Crystal	Space group	Method	Remark	Magnetic moment [μB per atom]	experiment
β-Al₂O₅Ti	-	DFT-r2SCAN	-	0.00	-
AsCsTe₂	P2₁/c	r2SCAN+rVV10	-	0.00	-
BaBi₂Hg₃	P6/mmm	r2SCAN+rVV10	-	0.00	-
S₃Ta₂	P2₁/m	DFT-r2SCAN	-	0.00	-
Pt₇Sc₃Si₄	C2/m	DFT-r2SCAN	-	0.00	-
NaNbO₆SnSr	P2₁	r2SCAN+rVV10	-	0.00	-
Ba₉Ca₁₇O₂₇V	P3m1	r2SCAN0	the magnetic order is undecided	0.06	-
GdRhTe	Pnma	r2SCAN+rVV10	the magnetic order is undecided	2.34	-
Cd₂₃HgMg₈Se₃₂	P4̄2m	HSEsol	-	0.00	-
C₄Zr₅	R3̄m	DFT-PBEsol	-	0.00	-
Na₂Nd₂O₆Pt	C2	DFT-r2SCAN	4f moments left out	0.00	-
BeCu₂GeSe₄	I4̄2m	DFT-r2SCAN	-	0.00	-
Ge₂Mn₂U	I4/mmm	DFT-r2SCAN	-	0.00	net moment 1.2 μB/atom (roughly, at a low temperature, by pulsed-field magnetisation, on a single crystal)
AlCaSiZn₂	Imm2	DFT-r2SCAN	-	0.00	-
MnFe2Co	I4/mmm	DFT-r2SCAN	-	0.69	-
Ca₂Ni₃Si₂	Pmma	DFT-r2SCAN	-	0.00	-